Simulation summary

- Ca₂AuZn₃ in R3̄m, No. 166: vdW-DF-C09 density of states within about 0.2 eV of the Fermi level 0.512 states/eV per atom
- YRhCuSi₂ in I4̄m2, No. 119: r²SCAN volume 16 Å³/atom
- Nb₃As in Pm3̄n, No. 223: HSE density of states within about 0.2 eV of the Fermi level 0.283 states/eV per atom
- ZnAl₂Se₃Te in P1, No. 1: PET-OMAD-S (machine-learned potential) shear modulus (Hill average) 24.03 GPa, Young's modulus (Hill average) 59.75 GPa, Poisson's ratio (Hill average) 0.243, longitudinal speed of sound in a polycrystal 3.940 km/s, transverse speed of sound in a polycrystal 2.296 km/s, elastic Debye temperature 258.7 K
- InGa3As4 in I-42m: HSE volume 24 Å³/atom
- ScNbO₄ in F4̄3m, No. 216: SevenNet-0+D3(BJ) (machine-learned potential) (remark: without LO-TO splitting) top optical phonon 967 cm-1
- LiZnP in P4/nmm, No. 129: PET-OMat-S (machine-learned potential) volume 16 Å³/atom; vs experiment: LiZnP (F-43m): volume 16.08 Å³/atom (diffraction)
- Ba₂Mg₂As₂O in P6₃/mmc, No. 194, lattice parameters set to Ba₂Mg₂Sb₂O values: GGA-PBEsol theoretical band gap 0.9 eV